DFT results

Within hybrid DFT (HSE06), Sc2TlRbS4 (space group P-6m2) is found to have a calculated lowest direct bandgap of 3.235 eV. Within HSE06+D3(BJ), AlGa7Te3Se5 (space group P3m1) (under biaxial strain of +1.5% in the (0001) plane, other dimensions fixed) is found to have a calculated lowest direct bandgap of 1.075 eV. Within hybrid DFT (HSE06), TiAl2SrO6 (space group R32) (with the lattice vectors of SrAl2ZrO6) is found to have a calculated lowest direct bandgap of 3.124 eV. δ-VPO5 (uniaxially strained by -1% along [001]) was studied in DD-r2SCANH, where its calculated lowest direct bandgap equals 4.598 eV. Within DFT (LDA), SnLi4SiS6 (space group P1) (+4.5% strain along [100], no Poisson relaxation) is found to have a calculated lowest direct bandgap of 2.230 eV. Cd3MgS3Te (space group P3m1) (with the lattice vectors of MgZn3S3Te) was studied in DFT (LDA) (remark: doubtful: the gap is so narrow that the bands may be crossed or inverted), where its calculated lowest direct bandgap equals 0.123 eV. double perovskite WCdBa2O6 was studied in hybrid DFT (HSE06), where its calculated lowest direct bandgap equals 4.339 eV. Ba2Ag2Te2Se (space group C2/m) was studied in PBEsol+D3, where its calculated lowest direct bandgap equals 1.064 eV. Within r2SCAN0, Ga2Al2BP5 (space group R3m) is found to have a calculated lowest direct bandgap of 2.581 eV. ordered In0.5Al0.5Sb (space group R3m) was studied in DFT (LDA), where its calculated lowest direct bandgap equals 0.183 eV. Within hybrid DFT (HSE06), AgGaTe2 (space group I-42d) is found to have a calculated lowest direct bandgap of 1.188 eV. Experimentally, AgGaTe2 (I-42d) has a band gap of 1.32 eV. Within DD-RSH-CAM, SnCdK2Cl6 (space group R3) is found to have a calculated lowest direct bandgap of 4.760 eV. C2H6Cl5TaTe (space group Cmc21) was studied in rVV10, where its calculated lowest direct bandgap equals 1.671 eV. Within DD-r2SCANH, Pb2BaTe3 (space group P-3m1) (under biaxial strain of +1% in the (0001) plane, other dimensions fixed) is found to have a calculated lowest direct bandgap of 1.844 eV and a median energy of optical excitations of 3.437 eV. C8H5ClN4 (space group P-1) (-0.5% biaxial strain in the (001) plane) was studied in r2SCAN+D3(BJ), where its calculated lowest direct bandgap equals 3.014 eV. Within B3PW91, Ca4TeSF4 (space group Cmmm) (+2.4% uniaxial strain along [010]) is found to have a calculated lowest direct bandgap of 3.992 eV and a median energy of optical excitations of 7.203 eV. AlPGeS (space group P3m1) was studied in DD-RSH-CAM, where its calculated lowest direct bandgap equals 2.811 eV. Within HSE06+D3(BJ), C8H6N2O2Se4 (space group P-1) (+1.6% biaxial strain in the (100) plane) is found to have a calculated lowest direct bandgap of 1.389 eV and a directional harmonic mean hole mass ⟨1/m_h*⟩⁻¹ of 0.537 m0. Within HSE06+D3(BJ), YHI2 (space group P63/mmc) is found to have a calculated lowest direct bandgap of 3.919 eV. Al4CaBaO8 (space group Pm) (under biaxial strain of -2.25% in the (100) plane, other dimensions fixed) was studied in hybrid DFT (HSE06), where its calculated lowest direct bandgap equals 6.317 eV, its median energy of optical excitations equals 14.30 eV, its strain energy equals 13.02 meV/atom and its average in-plane normal stress (+ tensile, − compressive) equals -8.421 GPa. Within DFT (LDA), C4Cl3CoO4Ge (space group R3) is found to have a calculated lowest direct bandgap of 3.162 eV. MgLi2GeS4 (space group I-42m) was studied in DFT (r2SCAN), where its calculated lowest direct bandgap equals 3.006 eV. Within hybrid DFT (HSE06), tetragonal SiS2 (sheared by +2.4% between the [110] and [001] axes) is found to have a calculated lowest direct bandgap of 4.399 eV, a strain energy of 1.318 meV/atom and a shear stress τ of 0.778 GPa. NbCuO3 (space group C2/m) (uniaxially strained by +4.5% along [100]) was studied in DFT (LDA), where its calculated lowest direct bandgap equals 1.260 eV. As measured, unstrained NbCuO3 (C2/m) has a smallest direct gap of 2.09 eV (powder, diffuse reflectance).